Calculated properties

Formula; Space group; System; Functional; Remark; Result; measured
B1 NaF; -; -0.5% biaxial strain in the (001) plane; PBEsol; -; lowest optical phonon at the zone centre (negative if imaginary) 237.0 cm⁻¹; -
In4P3Sb; P-43m; -; PET-OMAD-S (machine-learned potential); -; bulk modulus 57 GPa; -
InVNAs; R3m; -; LDA; doubtful; volume 16.3 Å³/atom; -
Ca3NSb; Pm-3m; -; PBE+D4; -; mean electron effective mass 0.14 m_e; -
ZrInN2; P4/mmm; 1 + 1 superlattice; r2SCAN; -; bulk modulus 200 GPa; -
TaAs; P-62m; -; r2SCAN; -; volume 19.9 Å³/atom; -
YGa2; P6/mmm; -; PBEsol; doubtful; lattice constant a 4.161 Å; a = 4.197, c = 4.094 Å (polycrystal, powder X-ray diffraction)
face-centered tetragonal In; -; +3% uniaxial strain along [100], other dimensions held; PBEsol; -; "density of states within about 0.2 eV of the Fermi level 0.452 states/eV per atom; mean Fermi velocity 14.70 10⁵ m/s; Drude plasma energy (mean over directions) 10.50 eV; resistivity times mean free path, ρλ (mean over directions) 7.054 10⁻¹⁶ Ω m²; uniaxial stress, positive in tension 1.324 GPa"; unstrained In (I4/mmm): plasma energy 10.9 eV (unrestricted Drude plus two-Lorentz fit)
sphalerite-type CdSe; -; -; PBEsol; -; volume 28.0 Å³/atom; CdSe (P63mc): volume 28.05 Å³/atom (diffraction)
TaNb2C3; P-3m1; -; PBE; -; volume 11.3 Å³/atom; -
CaMg2Sb2; P-3m1; -1.5% biaxial strain in the (0001) plane, other dimensions held; PBEsol; -; mean electron effective mass 0.30 m_e; -
NbWCN; P3m1; -; r2SCAN; -; "density of states within about 0.2 eV of the Fermi level 0.239 states/eV per atom; mean Fermi velocity 3.990 10⁵ m/s; Drude plasma energy (mean over directions) 3.751 eV; Drude plasma energy (in the basal plane) 3.898 eV; Drude plasma energy (along c) 3.436 eV; resistivity times mean free path, ρλ (mean over directions) 21.44 10⁻¹⁶ Ω m²"; -
NaInSe2; R-3m; +1.2% biaxial strain in the (0001) plane; PBEsol; -; calculated band gap 1.02 eV; -
lime (CaO); -; -; PBEsol; without LO-TO splitting; highest zone-center phonon frequency 274 cm-1; highest zone-centre phonon 311 cm⁻¹
Hf2ZrNbN4; I-4m2; -; r2SCAN; without LO-TO splitting; highest zone-center phonon frequency 532 cm-1; -
Ti2TaAl5; P4/mmm; -; r2SCAN; -; volume 15.9 Å³/atom; -
rock-salt NbC; Fm-3m; -; MEAM (force field); without LO-TO splitting; highest zone-center phonon frequency 530 cm-1; zone-centre TO phonon 17 THz, or 567 cm⁻¹ (zone-centre optical mode, TO and LO not distinguished)
GaAlN2; R3m; +1.6% biaxial strain in the (0001) plane, other dimensions held; PBE; -; hole mass (harmonic mean over directions) 0.473 m_e; -
LiZnGe; P63mc; -; r2SCAN; -; lowest optical phonon at the zone centre (negative if imaginary) 63.05 cm⁻¹; -
SrGaSnH; P3m1; +1.6% biaxial strain in the (0001) plane, other dimensions held; PBEsol; without LO-TO splitting; highest zone-center phonon frequency 1188 cm-1; -
CsK3F4; Pm-3m; -; PBEsol; -; volume 21.2 Å³/atom; -
WCu2Pt; P4/mmm; -; PET-OMat-S (machine-learned potential); -; formation energy 0.32 eV/atom; -
CuIr; P4/mmm; -; r2SCAN; -; density of states within about 0.4 eV of the Fermi level 1.299 states/eV per atom; -
MgZn2O3; P3m1; +0.5% uniaxial strain along [0001]; rigid-ion Morse (force field); -; "energy relative to the unstrained cell 0.153 meV/atom; uniaxial stress, positive in tension 0.865 GPa"; -